Simulation summary

## Al5CuIr (Cm, No. 8)
BLYP results
electronic density of states near the Fermi level (within about 0.2 eV): 0.316 states/eV per atom

## Zr2Pb4Sb2O13 (Imm2, No. 44)
GLLB-SC results
remark: doubtful
harmonic mean of the directional hole effective masses: 1.204 m_0

## NaLiGe2Ta2O10 (C2)
PET-OMAD-S (machine-learned potential) results
average volume per atom: 12.5 Å^3/atom

## NiBr2, ultrathin sheet, in the unit cell of NiCl2
DFT-PBE results
remark: without LO-TO splitting
highest optical phonon frequency at Γ: 226 cm⁻¹

## YLu3Ni4Sb4 (P-43m), at 3 GPa
MACE-MPA-0 (machine-learned potential) results
average volume per atom: 20.2 Å^3/atom

## FeCoO2 (P2/m), -2.25% biaxial strain in the (100) plane
DFT-PBEsol results
remark: doubtful
strain energy E_s: 8.466 meV per atom

## VTaN2 (Imm2, No. 44)
MACE-MPA-0 (machine-learned potential) results
formation energy from the elements: -0.97 eV per atom

## rutile FeF2 (P4_2/mnm, No. 136)
DFT-PBE results
calculated bandgap: 0.42 eV

## CaHfO2S (P4/mmm)
WC results
electron effective mass m*: 0.44 m_0

## Ge2BiSb3Te8 (Cm, No. 8), uniaxial [100] strain of -0.8%
DFT-PBEsol results
longest center-to-vertex distance in the Ge coordination polyhedron: 3.381 angstrom
average Poisson strain: 0.200 %

## rutile HfO2 (P4_2/mnm, No. 136)
DFT-r2SCAN results
C44: 109.2 GPa
ν_VRH: 0.294
observed: HfO2 (phase not stated): Poisson's ratio = 0.25 (bulk value)

## ZrSiC2 (P6_3mc, No. 186)
DFT-PBE results
bulk elastic modulus: 157 GPa

## Al2Zr5C3 (R-3m, No. 166)
DFT-r2SCAN results
remark: doubtful: it includes the strain energy of another functional's geometry
formation energy from the elements: -0.85 eV per atom

## SnZrSr2O6 (I4/m, No. 87), (100) plane strained biaxially by -0.75%
DFT-PBEsol results
unit cell dimension c: 8.196 angstrom
theoretical density: 5.968 g/cc
mean NN distance: 2.159 angstrom
min. Zr–1NN distance: 2.057 angstrom
longest center-to-vertex distance in the Zr coordination polyhedron: 2.078 angstrom
relative change in the (100) interplanar spacing: 0.599 %

## zinc-blende ZnSe (F-43m), on the lattice of MnSe
DFT-HSE06 results
calculated bandgap: 2.08 eV
observed: unstrained ZnSe (F-43m): band gap = 2.58 eV (298 K)

## stishovite (SiO2) (P42/mnm)
RPBE results
calculated min. direct gap: 4.668 eV
observed: optical gap = 8.75 eV (single crystal, 290 K, optical absorption threshold)

## Ti3ZrSi4 (P2_1/m, No. 11), uniaxial [010] strain of +0.75%
DFT-r2SCAN results
longest center-to-vertex distance in the Zr coordination polyhedron: 2.846 angstrom
average Poisson strain: -0.217 %

## BiScSe2Te (R3m, No. 160)
PET-OMat-S+D3(BJ) (machine-learned potential) results
formation energy from the elements: -0.96 eV per atom

## AlMoWTi (F-43m, No. 216)
EAM (force field) results
average volume per atom: 17.0 Å^3/atom

## CrSb (Pnma, No. 62), pressure: 10 GPa
DFT-r2SCAN results
net spin moment: 1.33 μ_B/atom

## SnSi5C2Ge4 (Pm, No. 6)
LAK results
remark: doubtful
electronic density of states near the Fermi level (within about 0.4 eV): 0.167 states/eV per atom

## 1T-SnSe2
PBE+D3(BJ) results
average volume per atom: 25.6 Å^3/atom
observed: volume = 25.74 Å³/atom (diffraction)

## BN, ultrathin sheet, +1.6% in-plane biaxial strain
DFT-PBEsol results
calculated bandgap: 4.53 eV

## LaH2F (P6/mmm, No. 191), uniaxial [11-20] strain of -2%
DFT-PBEsol results
min. optical phonon freq. at Γ (imag. as negative): 47.24 cm⁻¹
orientationally averaged electronic relative permittivity ε_r,∞: 3.982